{"compound": "AlGaN2", "space_group": "P3m1, no. 156", "system": "on the lattice of InAlN2", "method": "rev-vdW-DF2", "calculated min. direct gap [eV]": 1.413}
{"compound": "AuAs3", "space_group": "P4/mmm", "method": "DFT-PBEsol", "theoretical density [g/cm3]": 8.941, "mean nearest-neighbor separation [Å]": 2.630, "a-axis length [Å]": 2.712, "unit-cell edge length c [Å]": 10.65, "avg. 1NN shell distance (As site) [Å]": 2.687}
{"compound": "Ca2NCl", "space_group": "P-3m1", "method": "SevenNet-0+D3(BJ) (machine-learned potential)", "arithmetic mean of the Voigt and Reuss shear moduli [GPa]": 28.78, "Young's modulus (Voigt–Reuss–Hill average) [GPa]": 74.35, "elastic tensor component C11 [GPa]": 121.1, "elastic tensor component C12 [GPa]": 48.38, "elastic tensor component C13 [GPa]": 17.84, "elastic tensor component C33 [GPa]": 127.2}
{"compound": "SnPb", "space_group": "I-4m2, no. 119", "method": "DFT-r2SCAN", "volume [Å^3/atom]": 30}
{"compound": "rhombohedral lanthanum aluminate", "space_group": "R-3c, no. 167", "method": "LAK", "calculated band gap [eV]": 4.7, "experiment": "band gap 5.6 eV (perovskite)"}
{"compound": "Al3As2Sb", "space_group": "Imm2", "system": "+2% uniaxial strain along [010], other dimensions held", "method": "DFT-PBEsol", "minimum optical phonon frequency ω_min at the Γ point (imaginary modes negative) [cm⁻¹]": 73.14}
{"compound": "CsCl-type FeTi", "method": "DFT-PBEsol", "remark": "doubtful", "near-Fermi-level density of states (DOS, window half-width ≈ 0.2 eV) [states/eV per atom]": 0.296}
{"compound": "Al3P2As", "space_group": "P3m1, no. 156", "method": "GW (G0W0 from PBE)", "calculated band gap [eV]": 1.9}
{"compound": "SnCu3Ag3Sb", "space_group": "Pmm2, no. 25", "method": "PET-OMat-S (machine-learned potential)", "volume [Å^3/atom]": 17}
{"compound": "pyrite-type SiO2", "space_group": "Pa-3", "system": "at 8 GPa", "method": "non-SCC DFTB (tight binding)", "volume [Å^3/atom]": 7, "experiment": "SiO2 (P3221) at ambient pressure: volume 12.54 Å³/atom (diffraction)"}
{"compound": "NbBiPb2O6", "space_group": "Pmm2, no. 25", "system": "at 6 GPa", "method": "rev-vdW-DF2", "remark": "doubtful", "hole effective mass (harmonic mean over directions) [m0]": 0.629}
{"compound": "CrSrO2", "space_group": "P4/mmm, no. 123", "method": "DFT-PBE", "volume [Å^3/atom]": 14}
{"compound": "wurtzite zinc oxide", "space_group": "P63mc, no. 186", "system": "+1.2% uniaxial strain along [0001]", "method": "Tersoff (force field)", "E_strain [meV per atom]": 0.788, "uniaxial stress (+ tensile, − compressive) [GPa]": 1.811}
{"compound": "Pb2SnSeTe2", "space_group": "P-3m1, no. 164", "system": "-1.2% uniaxial strain along [11-20]", "method": "DFT-r2SCAN", "a-axis length [Å]": 4.496, "unit-cell edge length c [Å]": 11.06, "theoretical density [g/cm3]": 7.492, "mean nearest-neighbor separation [Å]": 3.137, "d_min(Pb–first shell) [Å]": 3.101, "longest Pb–neighbour distance in the first coordination sphere [Å]": 3.253}
{"compound": "TiYO3", "space_group": "R-3c, no. 167", "method": "MACE-MPA-0 (machine-learned potential)", "remark": "without LO-TO splitting", "top zone-centre optical mode [cm⁻¹]": 549, "experiment": "TiYO3 (Pnma): highest zone-centre phonon 650 cm⁻¹ (single crystal, 80 K, polarized Raman scattering)"}
{"compound": "Ga2CaP2", "space_group": "P63/mmc, no. 194", "system": "at 2 GPa", "method": "DFT-PBE", "remark": "without LO-TO splitting", "top zone-centre optical mode [cm⁻¹]": 325}
{"compound": "AlScYN3", "space_group": "P3m1, no. 156", "system": "+1% biaxial strain in the (0001) plane", "method": "DFT-PBEsol", "E_strain [meV per atom]": 3.020, "average in-plane stress (σxx + σyy)/2 (tensile > 0) [GPa]": 4.417}
{"compound": "In4PSb3", "space_group": "P3m1", "system": "+1.6% biaxial strain in the (0001) plane, other dimensions held", "method": "DFT (LDA)", "near-Fermi-level density of states (DOS, window half-width ≈ 0.2 eV) [states/eV per atom]": 0.065}
{"compound": "NaCl-type yttrium monosulfide", "method": "AM05", "near-Fermi-level density of states (DOS, window half-width ≈ 0.2 eV) [states/eV per atom]": 0.443, "mean Fermi speed [10⁵ m/s]": 8.923, "orientationally averaged unscreened plasma frequency [eV]": 6.943, "ρ × λ (directional average) [10⁻¹⁶ Ω m²]": 9.797}
{"compound": "Ru5Si3", "space_group": "Pbam, no. 55", "system": "+0.8% biaxial strain in the (001) plane", "method": "DFT-PBEsol", "volume [Å^3/atom]": 13}
{"compound": "MoHf2N3", "space_group": "Immm, no. 71", "method": "DFT (LDA)", "volume [Å^3/atom]": 11}
{"compound": "zinc-blende gallium nitride", "space_group": "F-43m, no. 216", "method": "DFT-PBE", "volume [Å^3/atom]": 12, "experiment": "GaN (P63mc): volume 11.52 Å³/atom (diffraction)"}
{"compound": "Si3Ge5", "space_group": "P-43m, no. 215", "system": "+0.5% biaxial strain in the (001) plane", "method": "CHGNet 0.3.0 (machine-learned potential)", "minimum optical phonon frequency ω_min at the Γ point (imaginary modes negative) [cm⁻¹]": -35.08}
{"compound": "tin nitride (Sn3N4)", "space_group": "I-43d, no. 220", "method": "revPBE+D3(BJ)", "ΔHf [eV per atom]": 0.2}